DFT results

PBE+D3(BJ) gives ordered W0.5Mo0.5S2 (R3m) a theoretical band gap Eg of 0.8 eV. When W0.5Mo0.5S2 (R3m) is measured, the optical gap is 1.87 eV (nanostructure, 1 layer, 295 K, reflectance contrast).

MACE-MPA-0 (machine-learned potential) gives Pb2SnS2Se (Imm2) ((001) in-plane biaxial strain of -3%) a cell volume per atom of 27 Å³ per atom.

HSEsol predicts that InAlO3 (R3) has a theoretical minimum vertical band gap of 4.152 eV.

DFT-PBE gives NbCo2Ti (P4/mmm) a theoretical band gap Eg of 0.0 eV.

DFT-PBEsol gives hexagonal PtSn (uniaxial [1-100] strain of +2%) a unit-cell parameter a of 4.173 Å, a unit-cell edge length c of 5.429 Å, a ρ of 12.95 g/cc, an average distance from each atom to its closest neighbor of 2.731 Å, a minimum distance from Sn to its nearest neighbors of 2.747 Å and a longest Sn bond length in the first coordination shell of 2.751 Å. As measured, unstrained PtSn (NiAs type (B8), P63/mmc) has a = 4.111, c = 5.439 Å (X-ray diffraction). As measured, unstrained PtSn (niggliite, nickeline group, P63/mmc) has a density of 13.18 g/cm³.

DFT-PBEsol predicts that AlSb has a ρ of 4.236 g/cc, an average distance from each atom to its closest neighbor of 2.665 Å, a unit-cell parameter a of 6.156 Å and a mean bond length between the Sb site and its 4 nearest neighbours of 2.665 Å. As measured, it has a density of 4.18 g/cm³ (solid at its melting point) and a = 6.138 Å (zincblende, 300 K).

optB88-vdW predicts that GeScInSe4 (I-4m2) (uniaxial [001] strain of -1%) has a theoretical band gap Eg of 0.0 eV.

PBE+D3(BJ) predicts that LiAsF4 (C2/m) has an incompressibility of 24 GPa.